Simulation summary

[r²SCAN] AgSeO4 in C2/c: maximum local magnetic moment = 0.43 Bohr magnetons, magnetisation μ_0M = 0.00 T, min(E_non-FM) − E_FM = -52.9 meV per magnetic atom
[r2SCAN+U] Tl3TiF6 in Immm (remark: the magnetic order is undecided): maximum local magnetic moment = 0.72 Bohr magnetons, magnetisation μ_0M = 0.06 T, min(E_non-FM) − E_FM = 0.0 meV per magnetic atom
[r²SCAN] CoFeVO4 in Imma: maximum local magnetic moment = 3.52 Bohr magnetons, magnetisation μ_0M = 0.00 T, min(E_non-FM) − E_FM = -207 meV per magnetic atom
[r²SCAN] URh2As2 in P4/nmm: maximum local magnetic moment = 2.56 Bohr magnetons, magnetisation μ_0M = 0.08 T, magnitude of the spin polarisation of the Fermi-level density of states = 15 %, min(E_non-FM) − E_FM = -71 meV per magnetic atom
[r²SCAN] Ti3In in Fm-3m: maximum local magnetic moment = 1.44 Bohr magnetons, magnetisation μ_0M = 0.40 T, magnitude of the spin polarisation of the Fermi-level density of states = 29 %, min(E_non-FM) − E_FM = 80 meV per magnetic atom
[PBE] La2MgCrO6 in P2_1/c: maximum local magnetic moment = 1.64 Bohr magnetons, magnetisation μ_0M = 0.19 T, magnitude of the spin polarisation of the Fermi-level density of states = 100 %, min(E_non-FM) − E_FM = 17 meV per magnetic atom
[r²SCAN] Li2CrH4 in Pbam: maximum local magnetic moment = 2.22 Bohr magnetons, magnetisation μ_0M = 0.66 T, magnitude of the spin polarisation of the Fermi-level density of states = 36 %, min(E_non-FM) − E_FM = 15 meV per magnetic atom
[r2SCAN+U] perovskite lutetium chromite: maximum local magnetic moment = 2.38 Bohr magnetons, magnetisation μ_0M = 0.00 T, min(E_non-FM) − E_FM = -18 meV per magnetic atom [lab value: ordered moment = 2.76 μB (orthorhombic perovskite (GdFeO3 type), for Cr, 1.5 K, neutron powder diffraction)]
[r²SCAN] MnCo2Ga5 in P4_2/mmc: maximum local magnetic moment = 3.73 Bohr magnetons, magnetisation μ_0M = 0.62 T, magnitude of the spin polarisation of the Fermi-level density of states = 28 %, min(E_non-FM) − E_FM = 12 meV per magnetic atom
[r²SCAN] Cs2HgAuF6 in I4/mmm: maximum local magnetic moment = 0.54 Bohr magnetons, magnetisation μ_0M = 0.00 T, min(E_non-FM) − E_FM = -5 meV per magnetic atom
[r²SCAN] CuMnCl4 in I-4: maximum local magnetic moment = 4.20 Bohr magnetons, magnetisation μ_0M = 0.28 T, min(E_non-FM) − E_FM = 15 meV per magnetic atom
[r²SCAN] Tl2HgPdF6 in C2/m: maximum local magnetic moment = 1.34 Bohr magnetons, magnetisation μ_0M = 0.00 T, min(E_non-FM) − E_FM = -48 meV per magnetic atom
[r²SCAN] Sr2FeO3Cl in P4/nmm: maximum local magnetic moment = 3.62 Bohr magnetons, magnetisation μ_0M = 0.00 T, min(E_non-FM) − E_FM = -250 meV per magnetic atom [lab value: ordered moment = 3.93 μB (for Fe, at 4 K, by neutron diffraction, on a powder)]
[PBEsol] MnFeS2 in Pccm (remark: the magnetic order is undecided): maximum local magnetic moment = 0.80 Bohr magnetons, magnetisation μ_0M = 0.13 T, magnitude of the spin polarisation of the Fermi-level density of states = 53 %, min(E_non-FM) − E_FM = 0.0 meV per magnetic atom
[r²SCAN] VO in Cmcm: maximum local magnetic moment = 1.97 Bohr magnetons, magnetisation μ_0M = 0.00 T, min(E_non-FM) − E_FM = -500 meV per magnetic atom
[r²SCAN] EuNi2 in P6_3/mmc: maximum local magnetic moment = 6.80 Bohr magnetons, magnetisation μ_0M = 1.60 T, magnitude of the spin polarisation of the Fermi-level density of states = 68 %
[r2SCAN+rVV10] TaVBr6 in P-31m: maximum local magnetic moment = 2.29 Bohr magnetons, magnetisation μ_0M = 0.00 T, min(E_non-FM) − E_FM = -1 meV per magnetic atom
[r²SCAN] Ca4NiCo2O9 in P1: maximum local magnetic moment = 2.74 Bohr magnetons, magnetisation μ_0M = 0.00 T, min(E_non-FM) − E_FM = -6 meV per magnetic atom
[HSEsol] K2AgPdCl6 in P4/mnc: maximum local magnetic moment = 0.49 Bohr magnetons, magnetisation μ_0M = 0.04 T
[r2SCAN+U] CeU2O6 in C2/c: maximum local magnetic moment = 1.54 Bohr magnetons, magnetisation μ_0M = 0.38 T, magnitude of the spin polarisation of the Fermi-level density of states = 100 %, min(E_non-FM) − E_FM = 9 meV per magnetic atom
[r2SCAN+U] PrMnGeO5 in P-1 (remark: 4f moments left out): maximum local magnetic moment = 3.31 Bohr magnetons, magnetisation μ_0M = 0.00 T, min(E_non-FM) − E_FM = -1 meV per magnetic atom
[r²SCAN] Li2Ta2N3 in P6_3/mmc: maximum local magnetic moment = 0.09 Bohr magnetons, magnetisation μ_0M = 0.11 T, magnitude of the spin polarisation of the Fermi-level density of states = 56 %, min(E_non-FM) − E_FM = 7 meV per magnetic atom
[r²SCAN] BaEu2PtO5 in P4/mbm: maximum local magnetic moment = 6.08 Bohr magnetons, magnetisation μ_0M = 1.06 T, magnitude of the spin polarisation of the Fermi-level density of states = 100 %, min(E_non-FM) − E_FM = 11 meV per magnetic atom
[r2SCAN+rVV10] Fe2Al2O5(OH)3 in Pm: maximum local magnetic moment = 3.79 Bohr magnetons, magnetisation μ_0M = 0.00 T, min(E_non-FM) − E_FM = -110.9 meV per magnetic atom